| Compound | Symmetry | Method | Volume [Å³/atom] | experimental value |
|---|---|---|---|---|
| Cd₂P₃I | C2/c | DFT (r2SCAN) | 24.2 | Cd2P3I (Cc): volume = 23.74 Å³/atom (diffraction) |
| CaNi₁₂B₆ (calcium nickel boride) | R-3m | DFT (r2SCAN) | 9.9 | volume = 10.22 Å³/atom (diffraction) |
| ZrOS | P3m1 | HSE06+D3 | 16.1 | ZrOS (P213): volume = 15.40 Å³/atom (diffraction) |
| Cs₂RbAu₃As₂ (cesium rubidium gold arsenide) | R-3m | DFT (r2SCAN) | 33.3 | - |